DFT results

With r2SCAN, we obtain for Lu2NiPt [Amm2, #38] a bulk modulus B0 of 108 GPa.
Calculations on Li2PbBr4 [P4/mmm, #123] with r2SCAN+rVV10 yield a Pb s character of the valence band edge of 30 %.
With PBE, we obtain for LiLa4AuO8 [Cmmm, #65] a cell volume per atom of 15.0 A^3/atom. In the lab, it shows a volume of 14.80 Å³/atom (diffraction).
Calculations on BaPd2Sn2 [P4/nmm, #129] with r2SCAN yield a mass density of 7.95 g/cc, a ΔE vs. competing phases of -26 meV per atom, a cohesive energy of 4.10 eV/atom and a Fermi-level density of states of 0.52 per eV per atom.